Simulation summary

HfV3 [No. 129] by HSE06 -> atomic volume 15.4 Å³/atom
B1 calcium oxide, uniaxial strain ε = +2.4% along [110] by r²SCAN+rVV10 -> atomic volume 14.0 Å³/atom; vs observed: unstrained CaO (Fm-3m): volume 13.92 Å³/atom (298 K, diffraction)
InGa3N2As2 [No. 156] by PET-OMAD-S (machine-learned potential) -> atomic volume 17.8 Å³/atom
TiZr6Bi [No. 143] by PBEsol -> atomic volume 21.6 Å³/atom
Sr4Ru2CoNiSi4 [No. 1] by r²SCAN+rVV10 -> atomic volume 23.7 Å³/atom
Zn2Sn2P3Sb [No. 5] by MACE-MPA-0 (machine-learned potential) -> atomic volume 25.3 Å³/atom
SnCl2O3S2 [P3121] by rev-vdW-DF2 -> atomic volume 20.0 Å³/atom
Ta10Nb3 [No. 2], under an applied pressure of 12 GPa by PBEsol -> atomic volume 16.7 Å³/atom
Nb5Si3 [P63/mcm] by mBEEF -> atomic volume 15.9 Å³/atom; vs observed: Nb5Si3 (I4/mcm): volume 16.03 Å³/atom (diffraction)
NpFe2 [No. 227] by MS-B86bl (remark: doubtful) -> atomic volume 13.9 Å³/atom; vs observed: volume 15.19 Å³/atom (diffraction)
V5MnFe4 [No. 123], biaxial ε_∥ = +1.5%, (001) plane by PBEsol -> atomic volume 11.6 Å³/atom
ZrTi3O8 [No. 6], uniaxial strain ε = +2.4% along [010] by PBEsol -> atomic volume 12.3 Å³/atom
C5H4F2OS2 [No. 15], biaxial ε_∥ = +0.5%, (100) plane by r²SCAN+D3(BJ) -> atomic volume 12.9 Å³/atom
Ga3Al5Sb7As [No. 160] by MACE-MPA-0 (machine-learned potential) -> atomic volume 29.0 Å³/atom
NaBi2TaO6 [R3], R3 order with 29% unlike pairs by MACE-MPA-0 (machine-learned potential) -> atomic volume 15.1 Å³/atom
Ti7Sn4 [No. 166] by MACE-MPA-0 (machine-learned potential) -> atomic volume 18.9 Å³/atom
Cd4Sb2S [No. 139] by HSE06 -> atomic volume 27.9 Å³/atom
Au2CuAgIn4Te8 [No. 38], biaxial ε_∥ = +2%, (001) plane by PET-OMat-S+D3(BJ) (machine-learned potential) -> atomic volume 32.5 Å³/atom
B2 HfIr [Pm-3m] by r²SCAN -> atomic volume 17.4 Å³/atom
Ni2SiGe [No. 225], under an applied pressure of 12 GPa by LDA -> atomic volume 10.9 Å³/atom
Ag2Al [No. 65], uniaxial strain ε = +0.5% along [010] by PBEsol -> atomic volume 16.1 Å³/atom
AgCu3Zn4 [No. 123] by r²SCAN -> atomic volume 13.2 Å³/atom
nitrogen (N) [No. 194], biaxial ε_∥ = +2%, (0001) plane by HSE06+D3 (remark: doubtful: two programs disagree under rev-vdW-DF2) -> atomic volume 22.2 Å³/atom
C14H14N4O6 [No. 2], under an applied pressure of 1 GPa by PET-OMat-S+D3(BJ) (machine-learned potential) -> atomic volume 8.4 Å³/atom; vs observed: C14H14N4O6 (P-1) at ambient pressure: volume 8.87 Å³/atom (100 K, diffraction)
Mg2Al2S3Te2 [P-3m1] by HSE06+D3 -> atomic volume 23.9 Å³/atom
MgTiN2 [No. 62] by PET-OMat-S (machine-learned potential) -> atomic volume 11.7 Å³/atom
Li2CdSiS2Se2 [No. 9], biaxial ε_∥ = +1.5%, (001) plane by CHGNet 0.3.0 (machine-learned potential) -> atomic volume 23.5 Å³/atom
NbRh3 [No. 194] by MACE-MPA-0 (machine-learned potential) -> atomic volume 14.8 Å³/atom; vs observed: NbRh3 (Pm-3m): volume 14.43 Å³/atom (diffraction)
TaRuCo2 [No. 139] by PBEsol -> atomic volume 12.6 Å³/atom
Ti6O [No. 162], biaxial ε_∥ = -3.6%, (11-20) plane by PET-MAD-S 1.6 (machine-learned potential) -> atomic volume 14.8 Å³/atom; vs observed: unstrained Ti6O (P-31m): volume 15.43 Å³/atom (diffraction)
C18H4F4N4Te4 [No. 2] by r²SCAN+D3(BJ) -> atomic volume 13.9 Å³/atom
Rh5GaP [No. 123] by optB88-vdW -> atomic volume 14.3 Å³/atom